Computed values

- FeCo7 [P-6m2, hexagonal], (11-20) slab, 6.1 Å film: r2SCAN meta-GGA net spin moment 2.03 μ_B/atom
- Ni3Co4Al [P4/mmm]: DFT-LDA net spin moment 0.91 μ_B/atom
- V4CoOs3 [Im-3m, cubic]: DFT (PBEsol) net spin moment 0.35 μ_B/atom
- YbVO3 [Pnma]: HSE06 hybrid DFT net spin moment 0.20 μ_B/atom
- RbGdSe2 [R-3m, rhombohedral]: HSE06 hybrid DFT net spin moment 1.75 μ_B/atom
- IrCo [R-3m, rhombohedral]: DFT (PBEsol) net spin moment 0.82 μ_B/atom
- NbFeNi2 [I4/mmm, tetragonal], (100) slab, 3.6 Å film: HSE06 hybrid DFT net spin moment 0.70 μ_B/atom
- HfTiCoIn [P4mm, tetragonal]: HSE06 hybrid DFT (remark: doubtful) net spin moment 0.36 μ_B/atom
- LiMnCl3 [R-3, rhombohedral]: DD-RSH-CAM net spin moment 1.00 μ_B/atom
- RbCuMnS2 [I-4m2]: DFT (PBEsol) net spin moment 1.00 μ_B/atom
- FeIr3Ga2 [P4/mmm, tetragonal], (101) slab, 5.7 Å film: r2SCAN meta-GGA net spin moment 0.69 μ_B/atom
- CrNi4 [I4/m, tetragonal], (001) slab, 5.2 Å film: v2-sregTM net spin moment 0.84 μ_B/atom
- IrCo2 [C2/m, monoclinic], (100) slab, 8.9 Å film: DFT-LDA net spin moment 1.23 μ_B/atom
- CoSn, thin (10-10)-oriented layer, about 10 Å thick, with Si for the outermost Sn: HSE06 hybrid DFT net spin moment 0.55 μ_B/atom
- BaCuCrTeS2 [P21/m, monoclinic]: r2SCAN meta-GGA net spin moment 0.50 μ_B/atom
- diiron silicide (Fe2Si) [P-3m1, trigonal]: r2SCAN meta-GGA (remark: doubtful) net spin moment 0.67 μ_B/atom
- ScURe4 [P63mc, hexagonal]: DFT-LDA net spin moment 0.17 μ_B/atom
- Heusler FeCo2Ga: DFT-LDA net spin moment 1.23 μ_B/atom [measured: saturation moment per atom = 1.292 μB]
- SrNiF4 [Cmc21], (010) surface, 21.5 Å film: DFT-LDA (remark: not the ground state) net spin moment 0.33 μ_B/atom
- Sc2Ni2In, thin (100)-oriented layer, about 7 Å thick (on the ordered crystal's own axes), with Fe for the outermost Ni: r2SCAN meta-GGA net spin moment 0.36 μ_B/atom
- Rb3CrH6 [Fm-3m], (110) surface, 6.2 Å film: r2SCAN+rVV10 net spin moment 0.30 μ_B/atom
- Pd2Mn2PtNi2 [Amm2, orthorhombic]: r2SCAN meta-GGA (remark: not the ground state) net spin moment 1.51 μ_B/atom
- Nb2VO6 [C2/m, monoclinic]: rSCAN net spin moment 0.33 μ_B/atom
- Mn2Fe4CoNi4Pd [Pmm2, orthorhombic]: DFT (PBEsol) net spin moment 1.41 μ_B/atom